Simulation summary

CaZrIr2Al (I-4m2) was studied in r²SCAN, where its volume per atom equals 20.2 Å³/atom. Within r²SCAN, BaGa2Si2 (Pnma) is found to have a volume per atom of 22.8 Å³/atom. Within r²SCAN, Nb2RhSi2 (C2/m) is found to have a volume per atom of 15.1 Å³/atom. Within r²SCAN, RhPt2Sn4 (C2/m) is found to have a volume per atom of 21.1 Å³/atom. Within r²SCAN, ErTmW2N6 (C2/c) is found to have a volume per atom of 14.8 Å³/atom. (H3O)2KAlF6 (Pa-3) was studied in r²SCAN, where its volume per atom equals 9.9 Å³/atom. Measurements on (H3O)2KAlF6 (Pa-3) find a volume of 10.10 Å³/atom (diffraction). Within r²SCAN+rVV10, TlMnScTe3 (Cmcm) is found to have a volume per atom of 29.7 Å³/atom. Within r²SCAN, Sc5Au2Ga2 (Cmce) is found to have a volume per atom of 20.5 Å³/atom. Within r²SCAN, Sc2In (P-62m) is found to have a volume per atom of 23.6 Å³/atom. C10H12AgF4N2NbO3 (Cmme) was studied in r²SCAN+rVV10, where its volume per atom equals 10.6 Å³/atom. Within r²SCAN, Cr2RhB2 (Immm) is found to have a volume per atom of 10.4 Å³/atom. Within r²SCAN, Rb3BiCd2O6 (C2/m) is found to have a volume per atom of 16.4 Å³/atom. Within r²SCAN+rVV10, CaEuH2I2 (P4mm) is found to have a volume per atom of 24.2 Å³/atom. Y2Pd3Ga4Al (P-4m2) was studied in r²SCAN, where its volume per atom equals 18.4 Å³/atom. Within r²SCAN+rVV10, K2TlTeS (P21/m) is found to have a volume per atom of 33.1 Å³/atom. RhIn2Sn (Cmcm) was studied in r²SCAN, where its volume per atom equals 21.0 Å³/atom. Within r²SCAN+rVV10, Li2AgScBr6 (R3) is found to have a volume per atom of 24.8 Å³/atom. Within r²SCAN, MgHfZn11 (C2/m) is found to have a volume per atom of 15.0 Å³/atom. Mg14NiFeO16 (P4/mmm) was studied in r²SCAN+U, where its volume per atom equals 9.3 Å³/atom. NbCuZnAl (Pmmm) was studied in r²SCAN, where its volume per atom equals 14.6 Å³/atom. V(OH)F (P212121) was studied in r²SCAN+U, where its volume per atom equals 9.5 Å³/atom. Ba2Pd(OH)6 (P21/c) was studied in r²SCAN, where its volume per atom equals 11.2 Å³/atom. Within r²SCAN+rVV10, C7H6O4S3 (P21/c) is found to have a volume per atom of 11.6 Å³/atom. K2PbZn2Se4 (C2/m) was studied in r²SCAN+rVV10, where its volume per atom equals 27.2 Å³/atom. Within r²SCAN, SrCaMgIn (F-43m) is found to have a volume per atom of 31.7 Å³/atom. Within r²SCAN+rVV10, Cs2PbGeCl6 (Fm-3m) is found to have a volume per atom of 32.0 Å³/atom. Within r²SCAN+rVV10, RbAsBr4 (Cmcm) is found to have a volume per atom of 33.7 Å³/atom. alpha-La2S3 was studied in r²SCAN+rVV10, where its volume per atom equals 24.9 Å³/atom. In the lab, La2S3 (Pnma) shows a volume of 25.78 Å³/atom (diffraction). Mg5Au3 (P63/mcm) was studied in r²SCAN, where its volume per atom equals 19.2 Å³/atom. Within r²SCAN+rVV10, TaBrCl4 (P-1) is found to have a volume per atom of 27.1 Å³/atom. Within r²SCAN+U, BiNiV2O8 (P-3m1) is found to have a volume per atom of 13.8 Å³/atom. Within r²SCAN, NiRhPt2 (P4/mmm) is found to have a volume per atom of 13.9 Å³/atom.